Calculated properties

PBE predicts that RuCo2NiSi8 in C2/m, no. 12 (ε_biax = +1% in the (010) plane) has a calculated E_g of 0.00 eV.
AM05 gives K2ClBr in R-3m (+0.5% biaxial strain in the (0001) plane) a calculated E_g of 4.65 eV.
PBE0@PBE gives InGaAlP3 in Cm, no. 8 (ε_biax = +1.6% in the (100) plane) a calculated E_g of 2.85 eV.
GFN1-xTB (tight binding) gives NbW3S3Se5 in Cm, no. 8 (uniaxial strain ∥ [001]: -1.5%, transverse dimensions constant) a calculated E_g of 0.00 eV.
LDA (VWN) predicts that ordered Cd0.5Zn0.5Se0.5S0.5 in Pmm2, no. 25 has a calculated E_g of 0.62 eV. When Cd0.5Zn0.5Se0.5S0.5 (wurtzite, P63mc) is measured, the band gap is 2.45 eV (film, 300 K, optical transmission).
TPSS predicts that Sn2Ge3Si7 in Cm, no. 8 has a calculated E_g of 0.00 eV.
PBEsol predicts that tetragonal lead(II) titanate (uniaxial strain ∥ [110]: +1.6%, transverse dimensions constant) has a calculated E_g of 1.67 eV.
GW (G0W0 from LDA) gives caesium chloride in Pm-3m, no. 221 (ε_biax = -1.5% in the (110) plane) a calculated E_g of 7.66 eV. Experiment gives unstrained CsCl (Pm-3m) a band gap of 8.3 eV.
PBE gives θ-tantalum(III) nitride in P-6m2, no. 187 (ε_biax = -2% in the (0001) plane) a calculated E_g of 0.00 eV. Measurements on unstrained TaN (ε, hexagonal, P-62m) find a band gap of 0 eV (a metal, no gap).
r2SCAN+D4 predicts that ordered CuAl0.5Ga0.5O2 in Imm2, no. 44 (+1% biaxial (001) strain at constant perpendicular cell length) has a calculated E_g of 1.68 eV. Experimentally, unstrained CuAl0.5Ga0.5O2 (alloy, R-3m) has a band gap of 2.84 eV (optical absorption).
WC predicts that Co2Al5 in P6_3/mmc, no. 194 (ε_biax = +0.8% in the (0001) plane) has a calculated E_g of 0.00 eV.
PBEsol gives TlGaS2 in I4/mcm a calculated E_g of 0.49 eV. As measured, TlGaS2 (monoclinic layered, C2/c) has a band gap of 2.55 eV (10 K).